How well do first-principles methods describe Ce5Rh4 (Pnma)?

Band gap. Calculations give 0.00 eV with r2SCAN meta-GGA. Experiment gives 0 eV (a metal, no gap).

Volume. Calculations give 23.07 Å³/atom with r2SCAN meta-GGA. Experiment gives 23.33 Å³/atom (diffraction).